Computed values

* a-O₀.₆₂₅Al₀.₂₅Hf₀.₁₂₅, copper on the aluminum site (Cu_Al), mean value for the sites sampled: HSE06 (remark: this method failed its lab check; a learned potential made the glass) acceptor ionization energy (0/-) 1.34 eV, trap depth Ec − Et (0/-) 4.39 eV, trap level Et − Ev (-/2-) 3.91 eV, trap depth Ec − Et (-/2-) 1.83 eV
* ordered AgGaTe₀.₅S₁.₅ (space group C2): r²SCAN 1D u_rms(Ag) at 298 K 0.176 angstrom, 1D u_rms(Ga) at 298 K 0.109 angstrom, 1D u_rms(Te) at 298 K 0.122 angstrom, 1D u_rms(S) at 298 K 0.115 angstrom
* Fe₃Ni₂Pd (space group Cmmm): r²SCAN with spin–orbit coupling orbital moment per Pd atom (M ∥ c) 0.029 μ_B, orbital magnetic moment of palladium with spins along the a axis 0.030 μ_B
* Nb₆FeGa₂ (space group P6̄2m): r²SCAN with spin–orbit coupling magnetocrystalline anisotropy constant -0.0080 MJ/m³, MAE -0.0075 meV per magnetic atom
* Rb₄HgBr₆ (space group R3̄c): r²SCAN+rVV10 mercury electric field gradient (Vzz) -0.121 ×10²¹ V/m², asymmetry parameter of the electric field gradient at Hg 0.00, Hg quadrupolar coupling magnitude 1.13 MHz, highest pure quadrupole resonance frequency of mercury 0.566 MHz
* K2MgPaS4 (space group P2/m): r²SCAN+rVV10 E_f -1.7 eV/atom
* Nb2Mn3Ir (space group C2): r²SCAN atomic volume 15 Å³/atom
* CsCuZrS3 (space group Cmcm), on the r2SCAN structure: G0W0 and the Bethe-Salpeter equation, for the lowest exciton, which may be dark or indirect computed optical gap E_opt 1.48 eV [observed: band gap 1.42 eV (diffuse reflectance)]
* YRhIrGa2 (space group I-4m2), 193Ir Mössbauer spectrum: r²SCAN QS(Ir) 1.70 mm/s, iridium electric field gradient (Vzz) 11.0 ×10²¹ V/m², asymmetry parameter of the electric field gradient at Ir 0.00
* Pb(111) on BeO(10−10) (wurtzite structure): r²SCAN+rVV10 interface spacing 3.11 angstrom
* Y₃Pt₂Sn₃ (space group P6̄2m): r²SCAN platinum electric field gradient (Vzz) 22.8 ×10²¹ V/m², asymmetry parameter of the electric field gradient at Pt 0.00
* HfRh₂Pt (space group P4/mmm): r²SCAN platinum electric field gradient (Vzz) -7.55 ×10²¹ V/m², asymmetry parameter of the electric field gradient at Pt 0.00
* Na₃GdF₇ (space group P1): HSE06 computed smallest direct band-gap energy Eg,dir 2.56 eV
* Bi3InS6 (space group R3m), holes: HSE06 with spin–orbit coupling thermoelectric power (TEP) at 900 K with doping of 1e+18 per cubic centimetre 290 uV/K
* ZrCo₂/GaN(0001̄) Schottky junction: r²SCAN interfacial energy 1.01 J m⁻²
* Na5Ni6O12 (space group P1): r²SCAN+U net magnetic moment μ 0.0 μB per atom